Br₆K₂Th (P3̄1m, no. 162)
functional: HSE06+D3(BJ)
bulk modulus: 11 GPa

AlCu (I4₁/amd, no. 141)
functional: r²SCAN
volume: 13.2 Å³/atom
expt.: AlCu (C2/m): volume = 14.03 Å³/atom (diffraction)

Ge₃La₂Pt (Imm2, no. 44)
functional: PBEsol
density of states within about 0.2 eV of the Fermi level: 0.476 states/eV per atom
shear modulus (Hill average): 35.23 GPa
Young's modulus (Hill average): 93.65 GPa
Poisson's ratio (Hill average): 0.329
longitudinal speed of sound in a polycrystal: 4.036 km/s
transverse speed of sound in a polycrystal: 2.038 km/s

A15 Fe (Pm3̄n, no. 223)
functional: r²SCAN
lowest optical phonon at the zone centre (negative if imaginary): 107.4 cm⁻¹

BIn₂NP₂ (Cm, no. 8), [001] axis strained uniaxially by -1.5%
functional: r²SCAN
remark: doubtful: the gap is so narrow that the bands may be crossed or inverted
calculated smallest direct gap: 0.264 eV

ClKO₂ (C2/c, no. 15)
functional: PBEsol
mean distance from the K site to its 6 nearest neighbours: 2.756 Å

AlPd₂Zn (P4/mmm, no. 123)
functional: PET-OMat-S (machine-learned potential)
volume: 14.5 Å³/atom

tellurobismuthite (Bi₂Te₃)
functional: vdW-DF-C09
calculated smallest direct gap: 0.287 eV
expt.: smallest direct gap = 0.18 eV

Al₄CdP₄Te (R3m, no. 160)
functional: PBEsol
lowest optical phonon at the zone centre (negative if imaginary): 27.89 cm⁻¹

full-Heusler Fe₂GeTi (Fm3̄m, no. 225)
functional: r²SCAN
lowest optical phonon at the zone centre (negative if imaginary): 246.8 cm⁻¹

Cd₃Mg₃S₅Te (P3m1, no. 156)
functional: rev-vdW-DF2
energy of formation: -1.04 eV/atom

tetragonal CuO₂Sr
functional: AM05
remark: doubtful
Drude plasma energy (along c): 0.400 eV